PBEsol predicts that ordered InP$_{0.4}$As$_{0.4}$Sb$_{0.2}$ in C2 has a bulk modulus of 56 GPa.

PBEsol gives Fe$_{2}$Co$_{3}$In in C2/m a volume of 12 Å³/atom.

Experiment gives Br (Cmce) a volume of 31.89 Å³/atom (5 K, diffraction). r2SCAN+D3(BJ) gives bromine in Pbcm a volume of 31 Å³/atom.

r2SCAN gives B$_{5}$AlP$_{5}$As in P3m1 a density of 3.236 g/cm³, a mean distance to the nearest neighbour of 2.012 Å, a lattice constant a of 3.311 Å, a lattice constant c of 16.80 Å and a mean distance from the B site to its 4 nearest neighbours of 2.018 Å.

OFR2 predicts that Mg$_{2}$ZnS$_{2}$Se in I4mm has a hole mass (harmonic mean over directions) of 0.579 m_e.

PET-OMat-S (machine-learned potential) gives Ba$_{2}$Ni$_{3}$O$_{5}$ in Cmmm (remark: doubtful: it relaxed to a cell whose proportions differ from the given one's by over 8%) a volume of 15 Å³/atom.

HLE17 gives XeF2 in Fm-3m (remark: doubtful: a missing or small moment may come from starting with too little spin, or none) a density of states within about 0.2 eV of the Fermi level of 2.375 states/eV per atom and a mean Fermi velocity of 1.391 10⁵ m/s.

PBEsol gives Co$_{5}$Al in P4/mmm a density of 8.251 g/cm³, a mean distance to the nearest neighbour of 2.424 Å, a lattice constant a of 2.574 Å, a lattice constant c of 9.768 Å and a mean distance from the Co site to its 12 nearest neighbours of 2.482 Å.

optB86b-vdW predicts that Fe$_{3}$Ir$_{4}$Si in I4/mmm (remark: not the ground state) has a net moment of 1.0 μB/atom.

vdW-DF-cx gives TaSn$_{2}$ in Fddd a density of states within about 0.4 eV of the Fermi level of 0.504 states/eV per atom.

r2SCAN gives CaLa$_{2}$TiO$_{6}$ in R-3 (same cell size and shape as CaLa$_{2}$ZrO$_{6}$) a median energy of the optical transitions of 7.643 eV.

vdW-DF2 predicts that Cr$_{2}$PdTe$_{6}$ in P-31m (P = 2 GPa) has a density of states within about 0.2 eV of the Fermi level of 0.407 states/eV per atom, a spin polarisation near the Fermi level of 33.25 % and a largest spin moment on one atom of 2.660 μB.

r2SCAN predicts that pre-perovskite PbTiO3 in I4/m (-3.6% uniaxial strain along [001], other dimensions held) has an energy relative to the unstrained cell of 14.35 meV/atom and a uniaxial stress, positive in tension of -8.574 GPa.

PET-OMat-S (machine-learned potential) gives Hf$_{2}$Ir$_{2}$Co$_{2}$InZn in P-4m2 (remark: without LO-TO splitting) a top optical phonon of 207 cm-1.

r2SCAN+rVV10 predicts that SiSTe in P2/m has a volume of 23 Å³/atom.

DD-RSH-CAM gives C$_{10}$H$_{10}$Cl$_{2}$HgN$_{6}$O$_{2}$ in P-1 a computed band gap of 5.7 eV.